Computed values

With PET-MAD-S 1.6 (machine-learned potential), we obtain for Sr2SeF2 (I4/mmm, #139) a G_VRH of 29.71 GPa, a VRH-averaged elastic modulus E of 75.28 GPa, a C11 of 127.0 GPa, a C12 of 6.89 GPa, a C13 of 26.38 GPa and a C33 of 111.1 GPa. With rSCAN, we obtain for SrCa5Sb3At3 (Cm) (at 6 GPa) a theoretical band gap of 1.0 eV. Calculations on Cs6OTeS (P3m1, #156) with optPBE-vdW yield a θ_D^el of 118.8 K. Calculations on Ba2CuPtGe6 (Amm2, #38) with DFT (PBEsol) yield a density of states N(E) averaged over approximately E_F ± 0.2 eV of 0.319 states/eV per atom, a G_VRH of 45.00 GPa, a VRH-averaged elastic modulus E of 113.0 GPa, a Poisson's ratio (Voigt–Reuss–Hill average) of 0.255, an aggregate compressional wave velocity V_P of 4.208 km s⁻¹ and a transverse wave speed c_T in a polycrystalline solid of 2.412 km s⁻¹. With DFT (PBEsol), we obtain for Mg2ZnO3 (Immm, #71) a lowest optical-branch frequency at the BZ center (negative for an imaginary mode) of 158.5 cm-1, a mean phonon thermal conductivity κ_ph at a temperature of 300 K of 16.60 W/m-K and an isotropic average of the lattice thermal conductivity tensor at 300 K in the absence of isotopic disorder of 17.00 W/m-K. Calculations on In2Ga3BSb6 (Pmm2) with optB88-vdW yield a density of states N(E) averaged over approximately E_F ± 0.4 eV of 0.104 states/eV per atom. With DFT-LDA, we obtain for Ba6SnS8 (Fm-3m, #225) a harmonic mean of the directional hole effective masses of 0.769 m₀. With HSE06 hybrid DFT, we obtain for HfPtZn (P2_1/m, #11) a V/N of 17 Å^3/atom. Calculations on BaLaCu2Ge2 (P4mm, #99) with DFT-LDA yield a density of states N(E) averaged over approximately E_F ± 0.2 eV of 0.490 states/eV per atom. Calculations on zinc selenide (R3m, #160) (+2% isotropic strain within the (0001) plane) with r2SCAN meta-GGA (remark: without LO-TO splitting) yield a highest-frequency Γ mode without LO–TO splitting of 232 cm-1. When unstrained ZnSe (zinc blende, F-43m) is measured, the highest zone-centre phonon is 205 cm⁻¹ (powder, 300 K, Raman scattering). Calculations on Mg3Zn3S2Te3Se (Cm, #8) (uniaxial strain ε = +1% along [010]) with HSE06 hybrid DFT yield a theoretical band gap of 2.5 eV. Calculations on Sn3S2BrCl (Cm) with r2SCAN-L yield a theoretical band gap of 0.9 eV. With DFT (PBEsol), we obtain for NiAu2Zn (I-4m2, #119) a formation energy per atom of -0.1 eV per atom. With OFR2, we obtain for Ba2Al7Sn (P-4m2, #115) a density of states N(E) averaged over approximately E_F ± 0.2 eV of 0.246 states/eV per atom. With DFT-LDA, we obtain for GaB2As2Sb (P3m1, #156) a formation energy per atom of 0.1 eV per atom. With HSEsol, we obtain for hexagonal gallium(III) sulfide (-1% isotropic strain within the (11-20) plane) a theoretical minimum direct energy gap of 2.888 eV. Measurements on unstrained Ga2S3 (monoclinic, Cc) find a band gap of 3.05 eV (single crystal, 300 K, thermoreflectance). Calculations on CoPd3 (P4/mmm, #123) (ε_biax = +2% in the (001) plane, all other strains zero) with DFT (PBEsol) yield a lowest optical-branch frequency at the BZ center (negative for an imaginary mode) of 108.1 cm-1. Calculations on HgHfF6 (R-3, #148) with AM05 (remark: doubtful: it relaxed to a cell whose proportions differ from the given one's by over 8%) yield a harmonic mean of the directional hole effective masses of 2.323 m₀. Calculations on A15 Mo3Sn with DFT (PBEsol) yield a formation energy per atom of 0.0 eV per atom. With BEEF-vdW, we obtain for BaSrLa2Pt8 (Immm, #71) a theoretical band gap of 0.0 eV. Calculations on Ga2B2NAs3 (Cm, #8) with LAK yield a density of states N(E) averaged over approximately E_F ± 0.2 eV of 0.073 states/eV per atom. With SevenNet-l3i5 (machine-learned potential), we obtain for Ba2TiMnSe6 (P-3m1, #164) (remark: not the ground state; without LO-TO splitting) a highest-frequency Γ mode without LO–TO splitting of 262 cm-1. With DFT (PBEsol), we obtain for In3GaTe6 (R3, #146) a density of states N(E) averaged over approximately E_F ± 0.2 eV of 0.155 states/eV per atom. With SevenNet-l3i5 (machine-learned potential), we obtain for RbCdInBr6 (P312) (remark: without LO-TO splitting) a highest-frequency Γ mode without LO–TO splitting of 165 cm-1. With r2SCAN meta-GGA, we obtain for Co4Al3Ge (P4/mmm) (-3% biaxial strain in the (001) plane) a density of states N(E) averaged over approximately E_F ± 0.2 eV of 0.276 states/eV per atom, a spin polarisation of the electronic states near the Fermi level of 49.76 % and a maximum atom-resolved spin moment of 0.744 Bohr magnetons. Calculations on Cs2Bi2O5 (P1, #1) with r2SCAN meta-GGA (remark: doubtful: this method may have relaxed the cell to another structure than the given one) yield a theoretical band gap of 2.3 eV. With rVV10, we obtain for BiSb3P4Se4 (P1, #1) a conduction-band effective mass of 0.20 m₀. With AM05, we obtain for Cu2HgSnTe4 (I-42m, #121) a formation energy per atom of -0.1 eV per atom. Calculations on W2GeP (Cmm2, #35) with HSE06 hybrid DFT yield a density of states N(E) averaged over approximately E_F ± 0.4 eV of 0.277 states/eV per atom. With r2SCAN meta-GGA, we obtain for B2 cobalt aluminide (+1.2% shear, axes [110] and [001]) a lowest optical-branch frequency at the BZ center (negative for an imaginary mode) of 339.5 cm-1. With RS-DDH+SOC, we obtain for Ba6S5Te (C2/m, #12) (+6.75% shear, axes [001] and [010]) a theoretical band gap of 3.1 eV. With PET-OMAD-S (machine-learned potential), we obtain for Pt2Cu (C2/c, #15) a V/N of 14 Å^3/atom.